Simulation summary

Ti4Hg2N (No. 227), (110) facet; r²SCAN+rVV10; surface energy per unit area: 1.77 J m⁻²
Al4SbAs3 (P-43m); DD-r²SCANH with spin-orbit coupling; lowest direct band-to-band transition energy minus band gap in DD-r2SCANH: 0.00 eV
Zr5Rh2In4 (No. 55), (230) facet; r2SCAN meta-GGA; surface energy per unit area: 1.71 J m⁻²
Ba4In2Te2Se5 (No. 127), substitutional Mg on the In site; r²SCAN+rVV10, against HSE06's band edges; acceptor ionisation energy (EA − EV): 0.36 eV; depth of the deepest CTL from the closest band edge: 0.36 eV
tristrontium aluminate (No. 166); HSE06 hybrid DFT; calculated direct gap Eg^dir: 4.96 eV [observed: Sr3Al2O6 (Pa-3): band gap 6.3 eV]
Ba2YGaTe5 (No. 36), (010) facet; r2SCAN meta-GGA; ionization energy: 5.01 eV
La5RhGa2 (No. 55); r2SCAN meta-GGA; compression modulus: 47 GPa
Sm2SiO5 (No. 14); r2SCAN meta-GGA (remark: 4f moments left out); net magnetization: 0.00 μ_B/atom
Y3O4Br (No. 63); r2SCAN meta-GGA; net magnetization: 0.00 μ_B/atom
Ag2ZnIn2S5 (C2221); r2SCAN meta-GGA; modulus of rigidity: 18 GPa; E: 49 GPa
NaPt2Zn4 (No. 136), (100) facet; r2SCAN meta-GGA (remark: on (100), next to Pt); r2SCAN E_act for H2_ads dissociation: 0.30 eV; dissociative adsorption barrier of gas-phase H2 (r2SCAN): 0.238 eV; r2SCAN energy of H2 fragments coadsorbed on neighboring sites: -0.16 eV; ETS for H2 dissociation in r2SCAN: 0.24 eV
sphalerite (zinc sulphide); DD-r²SCANH with spin-orbit coupling; calculated band gap: 3.91 eV [observed: band gap 3.7 eV (zinc blende)]
AgCuZrTe3 (No. 12), temperature: 300; Boltzmann equation in r²SCAN+rVV10; Tr(κL)/3 at 300 K from DFT (r2SCAN) and the Boltzmann transport equation: 1.30 W/m-K; lowest directional κL at 300 K (r2SCAN, phonon BTE): 0.79 W/m-K; κL anisotropy (max/min) at 300 K from the r²SCAN phonon BTE: 2.15; average relative linewidth ⟨Γ/ω⟩ at 300 K from the r2SCAN phonon Boltzmann equation: 3.90 %; r2SCAN BTE coherent share of κ_lat at 300 K: 9.00 %
Ta3Mo (No. 71), (112) facet; r2SCAN meta-GGA; vacuum work function: 4.77 eV
Sr2CaAlO4F (Fmmm); HSE06 hybrid DFT; calculated direct gap Eg^dir: 6.50 eV
Ba2AlGe2 (No. 12), (001) facet; DFT (PBEsol); vacuum work function: 1.82 eV
YZr4N4 (No. 87), (310) facet; the study of adsorption in HSE06+D4 (starting from r²SCAN's structures); adsorption energy of hydrogen from HSE06 with the D4 dispersion correction: -0.87 eV; adsorption energy of chlorine from HSE06 with the D4 dispersion correction: -2.95 eV; HSE06+D4 adsorption energy difference (H minus Cl): 2.08 eV
silver tantalate (No. 167); HSE06 hybrid DFT; calculated band gap: 3.45 eV
C14 zirconium dialuminide; a learned potential, on slabs that it relaxed and DFT didn't; Wulff-averaged surface energy from slabs optimized by a machine learning interatomic potential without DFT relaxation: 1.88 J m⁻²; surface area share of the dominant form in the equilibrium morphology (slabs relaxed by ML potential, not DFT): 22.4 %; Wulff shape flatness (MLIP-relaxed slabs, no DFT relaxation): 1; Wulff shape elongation (MLIP-relaxed slabs, no DFT relaxation): 1.01; sphericity of the equilibrium crystal shape from slabs relaxed with a machine-learning potential rather than DFT: 0.98
chalcopyrite BeGeAs2; r2SCAN meta-GGA; crystal density: 4.86 g/cc; energy above the convex hull of competing phases: -66 meV atom⁻¹; E_coh: 3.60 eV/atom
La4PdO8 (Cmmm); r²SCAN+U+rVV10; crystal density: 7.13 g/cc; energy above the convex hull of competing phases: 75 meV atom⁻¹
Mn3Ni12Sb (No. 123), (001) facet; PET-MAD; adsorption energy of intact H2 from a machine-learned potential, with geometries optimized by the same potential: -0.18 eV
La3Sn (No. 221), (100) facet; r2SCAN meta-GGA; r²SCAN adsorption energy E_ads of molecularly adsorbed NH3: -0.78 eV
TiNb2AlB8 (P6/mmm); r2SCAN meta-GGA; calculated band gap: 0.00 eV
BaCuScS3 (Cmcm); an optimally tuned hybrid (PBE-based, with a spin-orbit correction); calculated difference between the minimum direct gap and the fundamental gap with the optimally tuned hybrid functional: 0.24 eV
Ti3AlO (No. 63); r2SCAN meta-GGA; specific surface energy of the easiest face in its most favourable termination: 1.81 J m⁻²; WF of the most easily formed facet in its most stable termination: 3.55 eV
Sr3Cu4Ge4 (No. 71), (114) facet; r²SCAN+rVV10; vacuum work function: 3.53 eV
stannite Cu2HgSnSe4 (I-42m); r²SCAN+rVV10; average volume per atom: 24.3 Å³/atom [observed: volume 24.25 Å³/atom (diffraction)]
B1 calcium sulfide; r2SCAN meta-GGA; average volume per atom: 23.1 Å³/atom [observed: volume 23.03 Å³/atom (diffraction)]
CaCu2Zn3 (No. 191), interstitial H atom; r2SCAN meta-GGA; E_bind (single H interstitial): -0.05 eV; ΔV on adding one H atom: 1.7 Å^3; total magnetic moment of the cell with one extra H atom relative to the pristine cell: 0.00 μ_B
V4SiC2 (Cmcm); DFT (PBEsol); compression modulus: 246 GPa
Co5Al4Si (No. 123); r2SCAN meta-GGA; average volume per atom: 11.1 Å³/atom